Computed values

According to LDA, HfSiC2 (P63mc) has an average volume per atom of 12.8 Å3/atom.
At the PBEsol level, CaCdAsI (P-6m2, #187) shows an average volume per atom of 33.5 Å3/atom.
According to PBEsol, the Fe-Co-Pt compound Fe2CoPt (Cmcm, #63) has an average volume per atom of 12.2 Å3/atom.
At the PBE+U level, Ba2MnV2O9 (barium manganese vanadium oxide) (P2_1, #4) shows an average volume per atom of 15.5 Å3/atom.
At the PBEsol level, hcp calcium (P6_3/mmc, #194) shows an average volume per atom of 40.8 Å3/atom. In the lab, Ca (Fm-3m) shows a volume of 43.34 Å³/atom (diffraction).
At the PBEsol level, dhcp aluminum ((0001) in-plane biaxial strain of +2%) shows an average volume per atom of 16.7 Å3/atom. In experiments on unstrained Al (Fm-3m), the volume is 16.41 Å³/atom (diffraction).
According to PBE, B2 ZrRu (at a pressure of 4 GPa) has an average volume per atom of 17.2 Å3/atom. Experiment gives ZrRu (Pm-3m) at ambient pressure a volume of 17.21 Å³/atom (diffraction).
At the r²SCAN level, delta-tungsten mononitride ((0001) in-plane biaxial strain of -1.2%) shows an average volume per atom of 10.1 Å3/atom. Experiment gives unstrained WN (P-6m2) a volume of 10.23 Å³/atom (diffraction).
According to PBE, HfSnO4 (hafnium tin oxide) (Cmmm, #65) ((001) in-plane biaxial strain of +1%) has an average volume per atom of 12.9 Å3/atom.
At the PBEsol level, AlIn3N2As2 (Pm, #6) shows an average volume per atom of 18.9 Å3/atom.
According to PBE, Ni2GeSi (Pmc2_1, #26) ((010) in-plane biaxial strain of +0.5%) has an average volume per atom of 13.0 Å3/atom.
According to SevenNet-0 (machine-learned potential), Fe3Co2Ni7 (P-4m2) has an average volume per atom of 11.1 Å3/atom.